| crystal | symmetry | case | functional | remark | result | observed |
|---|---|---|---|---|---|---|
| RbK2OCl | P4/mbm, #127 | - | r2SCAN | - | electron effective mass 0.42 mₑ | - |
| BeNbOsGa | F-43m, #216 | - | LAK | - | reciprocal of the direction-averaged inverse hole effective mass 0.355 mₑ | - |
| CsCdP | P4/nmm, #129 | - | TM | - | reciprocal of the direction-averaged inverse hole effective mass 0.501 mₑ | - |
| GeCl3 | R-3 | - | HISS | - | theoretical minimum direct band gap 5.458 eV | - |
| HfTiSn | I4mm, #107 | - | HSE06 | - | volume 19.9 Å³ per atom | - |
| MgLu2SnO6 | R-3, #148 | - | PBEsol | doubtful | reciprocal of the direction-averaged inverse hole effective mass 3.456 mₑ | - |
| Ti2Sn | P63/mmc, #194 | under 4 GPa | PBEsol | - | volume 17.2 Å³ per atom | Ti2Sn (P63/mmc) at ambient pressure: volume = 17.81 Å³/atom (diffraction) |
| 1T-vanadium(IV) selenide | - | -1.6% (0001) biaxial strain | rVV10 | - | volume 20.4 Å³ per atom | - |
| Sc4AsP2Bi | P2/m, #10 | - | r2SCAN | - | ΔEf -1.42 eV/atom | - |
| Zr4Te3Se | I4mm | - | vdW-DF3-opt1 | - | DOS within ~0.4 eV of EF 0.571 states/eV per atom; E_mix (ref. ZrTe and ZrSe, both P4/nmm) 17.31 meV atom⁻¹ | - |
| BaCdO2 | P3121, #152 | - | PBEsol | doubtful | reciprocal of the direction-averaged inverse hole effective mass 5.344 mₑ | - |
| K4GaBr5 | I4, #79 | +1% (001) biaxial strain | PBEsol | - | volume 34.6 Å³ per atom | - |